PBE predicts that Nb2Zr3C5 in I4/mmm, tetragonal (20 GPa) has an a-axis length of 3.193 Å, a lattice constant c of 22.49 Å, a volumetric mass density of 7.527 g cm⁻³, a mean nearest-neighbor separation of 2.224 Å, a d_min(C–first shell) of 2.197 Å and a distance from carbon to the furthest atom in its first coordination sphere of 2.323 Å.

PBE+D3(BJ) gives Hg2Sb2Te5 in P-3m1 (+1% biaxial strain in the (0001) plane) an a-axis length of 4.363 Å, a lattice constant c of 16.26 Å, a volumetric mass density of 7.948 g cm⁻³, a mean nearest-neighbor separation of 3.031 Å, a d_min(Hg–first shell) of 3.028 Å and a distance from mercury to the furthest atom in its first coordination sphere of 3.054 Å.

r2SCAN predicts that W4V3N7 in P3m1, trigonal (-0.8% [0001] uniaxial strain) has an a-axis length of 2.819 Å, a lattice constant c of 19.25 Å, a volumetric mass density of 12.36 g cm⁻³, a mean nearest-neighbor separation of 2.117 Å, a d_min(V–first shell) of 2.071 Å and a distance from vanadium to the furthest atom in its first coordination sphere of 2.112 Å.

PBE predicts that B4 magnesium oxide has an a-axis length of 3.312 Å, a lattice constant c of 5.113 Å, a volumetric mass density of 2.756 g cm⁻³, a mean nearest-neighbor separation of 1.990 Å, a d_min(O–first shell) of 1.990 Å and a distance from oxygen to the furthest atom in its first coordination sphere of 2.005 Å. When MgO (Fm-3m) is measured, the density is 3.58 g/cm³ (Irtran 5).

PBE gives CaAs2O6 in P-31m, trigonal an a-axis length of 4.919 Å, a lattice constant c of 5.156 Å, a volumetric mass density of 4.393 g cm⁻³ and a mean nearest-neighbor separation of 1.927 Å. Experiment gives CaAs2O6 (P-31m) a = 4.83, c = 5.08 Å (PbSb2O6 type).

PBE predicts that CdZnS2 in P-4m2 has an a-axis length of 4.002 Å, a lattice constant c of 5.753 Å, a volumetric mass density of 4.361 g cm⁻³ and a mean nearest-neighbor separation of 2.424 Å.

PBEsol gives tetragonal perovskite barium titanate an a-axis length of 3.957 Å, a lattice constant c of 4.053 Å, a volumetric mass density of 6.102 g cm⁻³, a mean nearest-neighbor separation of 2.084 Å, a d_min(Ti–first shell) of 1.837 Å and a distance from titanium to the furthest atom in its first coordination sphere of 2.216 Å. When it is measured, a = 3.996, c = 4.029 Å (powder XRD) and the density is 6.017 g/cm³.

PBE gives NiCoSi4 in P4/mmm, tetragonal (-0.75% [001] uniaxial strain) an a-axis length of 3.824 Å, a lattice constant c of 5.326 Å, a volumetric mass density of 4.903 g cm⁻³, a mean nearest-neighbor separation of 2.322 Å, a d_min(Ni–first shell) of 2.343 Å and a distance from nickel to the furthest atom in its first coordination sphere of 2.343 Å.